Calculated properties

Calculations on Sr2TiSnO6 (space group I4/m) with PBE yield a calculated band gap of 2.8 eV. Calculations on FeMnBa2O6 (space group P4/mmm) (+1% biaxial strain in the (001) plane) with PET-OMat-S (machine-learned potential) yield an energy relative to the unstrained cell of 1.595 meV/atom and a mean in-plane stress, positive in tension of 1.895 GPa. Calculations on Mo2Zr2C3Si (space group P63mc) (+1.5% uniaxial strain along [1-100], other dimensions held) with PBEsol yield a density of states within about 0.4 eV of the Fermi level of 0.377 states/eV per atom, an energy relative to the unstrained cell of 3.549 meV/atom and a uniaxial stress, positive in tension of 5.908 GPa. Calculations on SnInAg6 (space group Pmm2) with CHGNet 0.3.0 (machine-learned potential) yield a volume of 20 Å³/atom. Calculations on InBN2 (space group R-3m) with PBE yield a hole mass (harmonic mean over directions) of 0.484 m_e. With PBEsol, we obtain for LuInO3 (space group R32) (remark: doubtful: it includes the strain energy of another functional's geometry) a formation energy of -2.6 eV/atom. Calculations on Li8HfO6 (space group R-3) (+3.6% biaxial strain in the (0001) plane) with PBEsol yield a volume of 9 Å³/atom. Calculations on fcc nickel (+1.6% uniaxial strain along [001], other dimensions held) with PBE yield a net magnetic moment of 0.6 μB/atom. As measured, unstrained Ni (Fm-3m) has a saturation moment per atom of 0.6 μB (bulk). With PBEsol, we obtain for HfZrGe2O8 (space group I-4) (remark: doubtful: it includes the strain energy of another functional's geometry) a formation energy of -2.7 eV/atom. Calculations on PdCoFe2 (space group P4/mmm) (-4.5% biaxial strain in the (001) plane) with PBE yield a density of states within about 0.2 eV of the Fermi level of 0.956 states/eV per atom, a mean Fermi velocity of 3.063 10⁵ m/s, a spin polarisation near the Fermi level of -63.43 %, a largest spin moment on one atom of 2.779 μB, an energy relative to the unstrained cell of 29.96 meV/atom and a mean in-plane stress, positive in tension of -6.477 GPa. With GFN1-xTB (tight binding), we obtain for α-Ga2O3 (space group R-3c) (+0.8% biaxial strain in the (0001) plane) an energy relative to the unstrained cell of 1.204 meV/atom and a mean in-plane stress, positive in tension of 2.293 GPa. Calculations on Al2AsSb (space group P-4m2) with TPSS yield a mean electron effective mass of 0.15 m_e. With PBEsol, we obtain for Ti2Pb2P3F3 (space group Pmmm) (-4.5% biaxial strain in the (001) plane, other dimensions held) a mean distance to the nearest neighbour of 2.270 Å, a shortest distance from Pb to its first shell of neighbours of 2.817 Å and a longest distance from Pb to its first shell of neighbours of 3.017 Å. With PET-MAD-S 1.6 (machine-learned potential), we obtain for lime (CaO) a bulk modulus of 108 GPa. As measured, CaO (Fm-3m) has a bulk modulus of 112 GPa (298 K, isothermal). Calculations on Ni3PtGe2Si2 (space group Pm) (+2.4% biaxial strain in the (100) plane) with LDA yield a calculated band gap of 0.0 eV. Calculations on Ni3Co3Mn2 (space group P4mm) with SevenNet-0 (machine-learned potential) yield a formation energy of 0.0 eV/atom. With revPBE, we obtain for W (wolfram) (space group Im-3m) a volume of 16 Å³/atom. In the lab, W (Im-3m) shows a volume of 15.85 Å³/atom (298 K, diffraction). Calculations on VInSe4 (space group P2/m) (+1.5% shear strain between [001] and [010]) with PBE+D3(BJ) yield a mean distance to the nearest neighbour of 2.525 Å, a shortest distance from V to its first shell of neighbours of 2.480 Å and a longest distance from V to its first shell of neighbours of 2.500 Å. With r2SCAN, we obtain for Pt2VSi3 (space group Pmc21) (-1.2% biaxial strain in the (001) plane) a lattice constant a of 3.433 Å, a lattice constant b of 8.985 Å, a lattice constant c of 5.470 Å, a density of 10.34 g/cm³, a mean distance to the nearest neighbour of 2.423 Å and a shortest distance from Si to its first shell of neighbours of 2.384 Å. With PBE, we obtain for TiZr2HfO8 (space group Pm) (-1.5% biaxial strain in the (010) plane) an energy relative to the unstrained cell of 5.674 meV/atom and a mean in-plane stress, positive in tension of -5.081 GPa. With r2SCAN, we obtain for Zr2HfCo6Si6 (space group C2/m) (+1.6% biaxial strain in the (001) plane) (remark: doubtful) an energy relative to the unstrained cell of 8.329 meV/atom. With SevenNet-l3i5 (machine-learned potential), we obtain for MnTiLa2S6 (space group Fm-3m) a lowest optical phonon at the zone centre (negative if imaginary) of -153.7 cm⁻¹. With PBEsol, we obtain for AlGa6P3As4 (space group R3m) a mean electron effective mass of 0.15 m_e. With PET-OMAD-S+D3(BJ) (machine-learned potential), we obtain for 6H-cadmium diiodide (space group P-3m1) (-3% biaxial strain in the (0001) plane) a volume of 31 Å³/atom. When unstrained CdI2 (P3m1) is measured, the volume is 35.47 Å³/atom (diffraction).